DFT results

Q: What does PBE give for a two-dimensional (2D) nanosheet of GeSb2Te4 (two layers, turned 180°, Te over Sb) (remark: doubtful)?
A: The electron affinity (EA) is 4.2 eV.

Q: What does LDA give for a two-dimensional (2D) nanosheet of BiSbSTe2 (two layers, turned 180°, Te over Te)?
A: The computed band gap is 0.6 eV.

Task: estimate the PET-OMat-S (machine-learned potential) result for NiPtSiGe in P21 (2 + 2 superlattice).
Answer: average volume per atom 15 Å3/atom

Q: What does PBEsol give for Pb2BiTaO6 in Amm2?
A: The average electron effective mass is 0.53 m0.

Q: What does PBE give for double perovskite WMnBa2O6 in Fm-3m?
A: The maximum site-projected spin moment is 4.262 μ_B.
When it is measured, the ordered moment is 4.5 μB (cubic double perovskite, for Mn, 2 K, neutron powder diffraction).

Q: What does r2SCAN give for Bi4Sn4AuPd in P2221 (2 + 2 superlattice)?
A: The average distance from Bi to its 4 nearest neighbors is 3.160 Å.

Q: What does PBEsol give for AlGa3N2Sb2 in Cm?
A: The theoretical density is 5.728 g/cm³, the mean NN distance is 2.112 Å, the a is 14.71 Å, the lattice parameter b is 3.110 Å, the c lattice constant is 7.039 Å and the cell angle beta (conventional cell) is 114.0 °.

Q: What does PBE+D3(BJ) give for a sheet of SbGaSe2S (two layers, turned 180°, Se over S) (remark: doubtful)?
A: The ionization potential is 5.4 eV.

Q: What does vdW-DF give for a two-dimensional (2D) nanosheet of VTeSe (two layers, turned 180°, Se over V) (remark: doubtful)?
A: The density of electronic states g(E) within roughly 0.2 eV on either side of the Fermi level is 0.265 states/eV per atom and the spin polarization around the Fermi energy is -28.84 %.

Task: estimate the LDA result for NbMoSe2S2 in P3m1 (4 + 4 superlattice) (remark: doubtful: it includes the strain energy of another functional's geometry).
Answer: ΔHf -0.9 eV atom⁻¹

Task: estimate the SevenNet-l3i5 (machine-learned potential) result for AgCu3Ni2AlSn in Pmm2 (1 + 1 superlattice).
Answer: average volume per atom 14 Å3/atom

Task: estimate the SevenNet-0 (machine-learned potential) result for Sn2Cu2CeLa in P-3m1 (1 + 1 superlattice).
Answer: bulk modulus K 60 GPa